{"formula": "Ca₅Pd₂N₆", "sg": "I4/mmm", "xc": "PBE", "largest local moment [Bohr magnetons]": 0.24, "magnetization [T]": 0.00, "Fermi-level spin polarization magnitude [%]": 0.0, "energy of the lowest non-ferromagnetic order relative to the ferromagnetic state [meV per magnetic atom]": -1}
{"formula": "Ni3O4", "sg": "Cmmm", "xc": "HSE06", "largest local moment [Bohr magnetons]": 1.69, "magnetization [T]": 0.00, "energy of the lowest non-ferromagnetic order relative to the ferromagnetic state [meV per magnetic atom]": -94}
{"formula": "TlCoCl3", "sg": "Pnma", "xc": "r2SCAN+U+rVV10", "largest local moment [Bohr magnetons]": 2.64, "magnetization [T]": 0.00, "energy of the lowest non-ferromagnetic order relative to the ferromagnetic state [meV per magnetic atom]": -80}
{"formula": "EuPb", "sg": "P4/mmm", "xc": "r2SCAN", "largest local moment [Bohr magnetons]": 6.97, "magnetization [T]": 0.00, "Fermi-level spin polarization magnitude [%]": 0.0, "energy of the lowest non-ferromagnetic order relative to the ferromagnetic state [meV per magnetic atom]": -41}
{"formula": "RbCrCl₃", "sg": "C2/c", "xc": "PBE", "largest local moment [Bohr magnetons]": 3.30, "magnetization [T]": 0.00, "energy of the lowest non-ferromagnetic order relative to the ferromagnetic state [meV per magnetic atom]": -51.3}
{"formula": "CeRuGe", "sg": "P4/nmm", "xc": "r2SCAN", "largest local moment [Bohr magnetons]": 0.94, "magnetization [T]": 0.22, "Fermi-level spin polarization magnitude [%]": 22, "energy of the lowest non-ferromagnetic order relative to the ferromagnetic state [meV per magnetic atom]": 2}
{"formula": "ZnCr₂Se₄", "sg": "Fd-3m", "xc": "PBE", "largest local moment [Bohr magnetons]": 2.82, "magnetization [T]": 0.47, "energy of the lowest non-ferromagnetic order relative to the ferromagnetic state [meV per magnetic atom]": 4, "measured": "ordered moment 3.04 μB (for Cr, at 1.5 K, by neutron diffraction, on a powder), saturation moment per atom 0.8571 μB (spinel, 2 K, magnetisation)"}
{"formula": "Rb₂AgCuF₆", "sg": "P4/mmm", "xc": "r2SCAN", "largest local moment [Bohr magnetons]": 0.95, "magnetization [T]": 0.08, "Fermi-level spin polarization magnitude [%]": 0.0, "energy of the lowest non-ferromagnetic order relative to the ferromagnetic state [meV per magnetic atom]": 10.7}